Simulation summary

Zn4Se2TeS (#6) (1 + 1 superlattice) was studied in WC (remark: doubtful: it includes the strain energy of another functional's geometry), where its energy of formation equals -0.6 eV/atom. ZrVRe (#74) was studied in PET-OMAD-S (machine-learned potential), where its bulk modulus equals 180 GPa. Y3SiGeF (#25) (1 + 1 superlattice) was studied in PET-MAD-S 1.6 (machine-learned potential) (remark: doubtful: it relaxed to a cell whose proportions differ from the given one's by over 8%), where its bulk modulus equals 69 GPa. A 2D form of SnTe2 (two layers, parallel, Te over Te) was studied in DFT (LDA) (remark: doubtful), where its density of states within about 0.2 eV of the Fermi level equals 0.521 states/eV per atom. Cs2SnBr3Cl3 (R-3m) (2 + 2 superlattice) was studied in DFT-r2SCAN, where its energy of formation equals -1.7 eV/atom. ScInGaAlO6 (R3) (1 + 1 superlattice) was studied in DFT-PBE (remark: doubtful), where its hole mass (harmonic mean over directions) equals 2.165 m_e. Sc2ZrAs2SeS (#25) (2 + 2 superlattice) was studied in DFT-PBEsol, where its volume equals 21 Å³/atom. Within r2SCAN+D3(BJ), a 2D form of GaSe (two layers, parallel, Se over Se) is found to have an ionization energy of 5.8 eV. Within DFT (LDA), HfScN2 (P4/mmm) (3 + 3 superlattice) is found to have a density of 9.490 g/cm³, a mean distance to the nearest neighbour of 2.186 Å, a lattice constant a of 3.145 Å, a lattice constant c of 13.35 Å, a mean distance from Sc to its 6 nearest neighbours of 2.224 Å and a mean distance from Hf to its 6 nearest neighbours of 2.225 Å. In3As2P (#156) was studied in DFT-PBEsol, where its density equals 5.325 g/cm³, its mean distance to the nearest neighbour equals 2.591 Å, its lattice constant a equals 4.257 Å, its lattice constant c equals 10.44 Å and its mean distance from P to its 4 nearest neighbours equals 2.575 Å. TiVCN (P4/mmm) was studied in PET-OMat-S (machine-learned potential), where its energy of formation equals -1.0 eV/atom. Within DFT-PBEsol, a sheet of Tl2O (two layers, turned 180°, Tl over a deeper Tl) is found to have an electron affinity of 4.1 eV. SnMgSiGeN4 (Cm) (1 + 1 superlattice) was studied in PET-OMAD-S (machine-learned potential), where its energy of formation equals -0.5 eV/atom. Mo4S4Se3Te (#6) was studied in GFN1-xTB (tight binding) (remark: doubtful: it relaxed to a cell whose proportions differ from the given one's by over 8%), where its hole mass (harmonic mean over directions) equals 1.210 m_e. EuCd2SbAs (#156) (1 + 1 superlattice) was studied in DFT-PBE, where its net moment equals 1.4 μB/atom. Pb2Sn2S2TeSe (#7) (2 + 2 superlattice) was studied in DFT-PBEsol, where its energy of formation equals -0.4 eV/atom. Within DFT-PBE, Ni (#225) is found to have a net moment of 0.6 μB/atom. As measured, Ni (Fm-3m) has a saturation moment per atom of 0.6 μB (bulk value). Within PW91, CoNiGe4 (#123) is found to have a density of states within about 0.4 eV of the Fermi level of 0.390 states/eV per atom. HfSnCO (#160) was studied in DFT-PBEsol, where its mean electron mass equals 0.87 m_e. SnPbZrRuO6 (#160) (1 + 1 superlattice) was studied in DFT-PBE, where its energy of formation equals -1.7 eV/atom. Within PET-OMat-S (machine-learned potential), Pb2Sn2TeSSe2 (#123) (1 + 1 superlattice) is found to have an energy of formation of -0.4 eV/atom. Within optB88-vdW, NbMoSe4 (#187) (remark: doubtful) is found to have a density of states within about 0.4 eV of the Fermi level of 0.393 states/eV per atom. Within DFT-r2SCAN, CoCuAl2 (P4/mmm) is found to have a calculated band gap of 0.0 eV. hexagonal Gd2O3 was studied in B3LYP+D3(BJ)-ATM (remark: doubtful: the k-points may have missed a band edge, or a crossing of bands), where its calculated band gap equals 5.9 eV. In the lab, Gd2O3 (Ia-3) shows a band gap of 5.4 eV (at an unstated temperature). Fe4PdPtNi2 (#123) (1 + 1 superlattice) was studied in LAK, where its calculated band gap equals 0.0 eV. Within DFT-PBE, Ba2AgAuBi2 (P-3m1) (2 + 2 superlattice) is found to have a density of 8.113 g/cm³, a mean distance to the nearest neighbour of 3.160 Å, a lattice constant a of 4.996 Å, a lattice constant c of 18.89 Å, a mean distance from Ag to its 3 nearest neighbours of 2.885 Å and a mean distance from Au to its 3 nearest neighbours of 2.885 Å. HfZrCN (#156) (1 + 1 superlattice) was studied in PET-MAD-S 1.6 (machine-learned potential), where its shear modulus (Hill average) equals 141.2 GPa, its Young's modulus (Hill average) equals 349.5 GPa, its highest zone-centre vibration of the computed cell equals 690.4 cm⁻¹, its Poisson's ratio (Hill average) equals 0.237, its longitudinal speed of sound in a polycrystal equals 6.403 km/s and its transverse speed of sound in a polycrystal equals 3.758 km/s. AlAg (#51) (1 + 1 superlattice) was studied in DFT-PBEsol, where its calculated band gap equals 0.0 eV. A 2D form of NbS2 (two layers, turned 180°, S over a hollow) was studied in PBE+D3(BJ), where its lattice constant a equals 3.304 Å, its mean distance to the nearest neighbour equals 2.466 Å, its height between the outermost atoms equals 8.950 Å and its spacing of the two layers' centres equals 5.810 Å. A 2D form of BiSbSe3 (two layers, turned 180°, Se over Sb) was studied in PBEsol+D3 (remark: doubtful), where its electron affinity equals 5.1 eV. Within PET-MAD-S 1.6 (machine-learned potential), YInN2 (#166) is found to have an energy of formation of -1.0 eV/atom. SiGeO4 (F-43m) was studied in DFT (LDA), where its volume equals 19 Å³/atom.